Zn4B6O13 (I-43m): theory against experiment

Lattice thermal conductivity at 300 K. Calculations give 28.81 W/(m K) with Boltzmann equation in PET-MAD, on a structure that the potential relaxed and DFT didn't, by the Boltzmann equation in a learned potential. Measurements give 30 W/(m K) (thermal conductivity, 298 K).